DFT results

Within PBE+D3(BJ), 4H-SnS<sub>2</sub> (remark: without LO-TO splitting) is found to have a highest Γ-point phonon frequency of 347 cm^-1. In experiments on SnS2 (P-3m1), the highest zone-centre phonon is 339 cm⁻¹ (single crystal, room-temperature far-infrared reflectivity).